Calculated properties

- ordered Sb$_{2}$S$_{0.5}$Te$_{2.5}$, Bi$_\text{Te}$ defect (site 3 of 3) in a sheet, on 1 of 10 sublattice sites: DFT-PBEsol theoretical largest eigenvalue gap in the neighborhood of the Fermi level 0.264 eV, theoretical HOMO-LUMO gap 0.000 eV
- Cd2ZnSe3 (P31m), (10-10) surface, 18.8 Å film: DFT-HSE06 theoretical band gap E$_{g}$ 2.1 eV [measured: bulk Cd2ZnSe3 (alloy, P63mc): band gap = 1.99 eV (295 K, photoluminescence)]
- La4IrSe2S (P2/m), neutral S-on-Se antisite (site 2 of 2), 32-atom cell: DFT-r2SCAN average outward breathing displacement of the defect's nearest neighbours -0.054 Å, largest displacement of a host atom 0.070 Å
- rhombohedral Nb$_{3}$V$_{3}$Pt$_{2}$ (#155), (10$\bar{1}$0) surface, 8.1 Å slab: DFT-PBEsol mean density of states in a window of roughly ±0.2 eV centred on E$_{F}$ 1.334 states/eV per atom